At the WC level, barium bismuth niobium oxide (Ba<sub>2</sub>BiNbO<sub>6</sub>) in C2/m shows a calculated band gap of 1.98 eV. Experiment gives Ba2BiNbO6 (double perovskite, R-3) a band gap of 2.8 eV (film, 300 K, UV-vis-NIR absorption).
At the HSE12s level, Nb3Mn5Co3Zn in P3m1 shows a calculated band gap of 0.00 eV.
According to DD-r2SCANH, In2Si2O7 in Fd-3m (+3.6% shear strain between [001] and [110]) has a calculated band gap of 4.86 eV.
At the DFT-LDA level, cesium strontium antimonide (CsSrSb) in P6<sub>3</sub>/mmc shows a calculated band gap of 0.31 eV.
At the HSE06+D3(BJ) level, 1T-zirconium(IV) telluride (+1.6% uniaxial strain along [1-100]) shows a calculated band gap of 0.00 eV.
According to HSE06 hybrid DFT, KLaHf2O6 in Amm2 has a calculated band gap of 5.10 eV.
At the DFT-LDA level, K<sub>6</sub>O<sub>2</sub>ClBr in Cmmm shows a calculated band gap of 0.88 eV.
According to HSE06 hybrid DFT, VHfS<sub>2</sub>Se<sub>2</sub> in P-3m1 (on the lattice of HfTaS2Se2) (remark: doubtful) has a calculated band gap of 0.44 eV.
At the HSEsol level, the Sr-Sc-Ir-Ga compound SrScIr<sub>2</sub>Ga<sub>2</sub> in P-3m1 shows a calculated band gap of 0.00 eV.
According to OFR2, MnP-type zirconium monotelluride (+4.5% shear strain between [010] and [001]) has a calculated band gap of 0.00 eV.
At the v2-sregTM level, Ir5Ni in Amm2 (at 4 GPa) shows a calculated band gap of 0.00 eV.
According to HSE06 hybrid DFT, scandium gallium aluminum nitride (Sc<sub>3</sub>GaAl<sub>2</sub>N<sub>6</sub>) in Cm (+1.6% uniaxial strain along [001], other dimensions held) has a calculated band gap of 3.48 eV.
At the r2SCAN meta-GGA level, Nb6CoRh in P-4m2 shows a calculated band gap of 0.00 eV.
At the PBEsol0 level, copper magnesium chloride (Cu<sub>2</sub>MgCl<sub>4</sub>) in C2 shows a calculated band gap of 4.12 eV.
According to HSE06 hybrid DFT, ZnHg<sub>3</sub>STe<sub>3</sub> in R3m has a calculated band gap of 0.00 eV.
According to GW (G0W0@HSE06), CuNCO in P2<sub>1</sub>/m (+0.75% biaxial strain in the (001) plane) has a calculated band gap of 5.22 eV.
According to r2SCAN meta-GGA, Y2ScIrIn3Sn2 in Amm2 has a calculated band gap of 0.00 eV.
According to DFT (PBEsol), MnFePd2Ni4 in P4/mmm (-0.5% biaxial strain in the (001) plane) has a calculated band gap of 0.00 eV.
At the HSE06 hybrid DFT level, AlIn<sub>4</sub>P<sub>3</sub>SbAs in Cc (P1 order with 100% unlike pairs) shows a calculated band gap of 1.17 eV.
At the evGW0@r2SCAN level, magnesium beryllium zinc sulfide (MgBeZn<sub>4</sub>S<sub>6</sub>) in Cm (+2% uniaxial strain along [100]) shows a calculated band gap of 4.36 eV.
According to HSE06 hybrid DFT, aluminium monosulfide in I4/mmm has a calculated band gap of 1.23 eV.
According to r2SCAN meta-GGA, Y6As5S in C2/m (+2% biaxial strain in the (001) plane) has a calculated band gap of 0.00 eV.
At the HSE06 hybrid DFT level, CsNaZnS2 in C2/c (+3% uniaxial strain along [100]) shows a calculated band gap of 3.53 eV.
According to r2SCAN meta-GGA, trimagnesium diphosphide in C2/m (-2.4% biaxial strain in the (001) plane) has a calculated band gap of 1.77 eV. In experiments on unstrained Mg3P2 (Ia-3), the band gap is 1.6 eV (approximate value).